CuIn₃P₂Te₂ in Fmm2, No. 42 by DFT-r2SCAN => E_form -0.34 eV/atom
Ca₃Ga₂Ge₄O₁₄(100) surface in C2, No. 5 by DFT-r2SCAN => ionization potential (IP) 6.88 eV
n = 2 Ruddlesden–Popper Sr₃Ti₂O₇ by r²SCAN+rVV10 => volume per atom 12.8 Å³/atom; vs measured: volume = 12.92 Å³/atom (diffraction)
Ba₂CuO₂Br(10-11) surface in R-3m, No. 166 by DFT-r2SCAN => surface energy γ 0.55 J/m^2
In3PTe3 in Pmn21 by DFT-r2SCAN => magnetization M 0.00 μB/atom
Hf₃BN₂ in Immm, No. 71, interstitial S atom by DFT-r2SCAN => total magnetic moment of the cell with one extra S atom relative to the pristine cell 0.00 μ_B
Dy2Ir2Sn in P4/mbm by DFT-r2SCAN => volume per atom 21.2 Å³/atom
Ga₂Se₅ in C2/m, No. 12, interstitial Cu atom by the study of a defect (r²SCAN+rVV10, against HSE06's band edges) => defect formation energy E_f (EF at midgap, most favorable chemical potentials) 0.76 eV, interstitial formation energy at mid-gap (elemental reference) 0.25 eV
Co₁₅Ga₁₆ in Fm-3m, No. 225 by DFT-r2SCAN => max. atomic moment 0.98 μ_B, spontaneous magnetization 0.02 T, spin polarization ratio at the Fermi energy (absolute value) 22 %
Ti₈CN₇ in Fm-3m, No. 225 by DFT-PBEsol => E_form -1.81 eV/atom
CrB-type NbB in Cmcm, (010) surface by the study of adsorption in BEEF-vdW (on RPBE's structures) => σ_BEEF-vdW(ΔE_ads(H)) 0.09 eV, BEEF-vdW uncertainty in the adsorption energy of CO 0.28 eV, BEEF-vdW error estimate for the adsorption energy of H relative to that of CO 0.28 eV
LaPt₄In₆ in I-42m, No. 121 by r²SCAN+rVV10 => magnetization M 0.00 μB/atom
V2FeB2 in P4/mbm, (001) surface, slab: large by RPBE => RPBE adsorption energy of H -0.92 eV, RPBE adsorption energy of S -3.48 eV, RPBE adsorption energy of H relative to that of S 2.57 eV
Ni₂Mn₃O₈(100) surface in C2/m, No. 12 by the study of adsorption in HSE06 (starting from r²SCAN's structures) => energy of hydrogen adsorption with the Heyd–Scuseria–Ernzerhof (HSE06) functional -0.70 eV
MoSi2-type Hf₂Cu(110) surface by RPBE => RPBE adsorption energy of O -2.79 eV
CaYO(BO₃) in Pnma, No. 62 by DFT-r2SCAN => E_form -3.38 eV/atom